crystal  space group  theory  energy of formation [eV per atom]  measured
Ca₃Fe₂Si₃O₁₂  Ia3̄d, #230  DFT (r2SCAN)  -2.89  formation enthalpy -5763.3 kJ/mol (andradite, 298 K, calorimetry and phase equilibria)
BaSO₄ (barium sulfate)  Pnma, #62  PET-MAD (a learned potential that was trained on r2SCAN), at its own relaxed structure and not DFT's  -2.47  formation enthalpy -1465 kJ/mol (298.15 K)
cubic potassium niobium oxide  -  DFT (LDA)  -2.88  KNbO3 (orthorhombic perovskite, Amm2): formation enthalpy -1336 kJ/mol (powder, 298 K, oxide melt solution calorimetry with thermochemical cycle)
LuCd₄O(BO₃)₃  Cm, #8  PBE+D3  -2.04  -
iridarsenite (iridium diarsenide)  -  r2SCAN-L  -0.48  -
columbite nickel niobate  -  PBE0  -2.53  -
CsYZnSe₃  Cmcm, #63  DFT (r2SCAN)  -1.67  -
cubic tricobalt tetroxide  -  DFT (r2SCAN)  -1.36  formation enthalpy -891 kJ/mol (298 K)
anglesite (lead(II) sulfate)  Pnma, #62  revPBE  -1.28  formation enthalpy -1.5864 eV/atom (single crystal, 298 K)
Sc2Al  P63/mmc  DFT (r2SCAN)  -0.38  -
α-TiAu  -  r2SCAN-L  -0.40  -
LiCrGe₂O₆  P2₁/c, #14  RPBE  -1.66  -